Simulation summary

- delafossite InCuO2: revTPSS volume 13.8 Å³/atom; vs measured: volume = 13.60 Å³/atom (diffraction)
- thenardite-type Cd2SiO4: vdW-DF-cx, Reuss's bound, as under hydrostatic pressure bulk modulus 117 GPa; vs measured: bulk modulus = 119.5 GPa (thenardite structure, high-pressure structure refinement)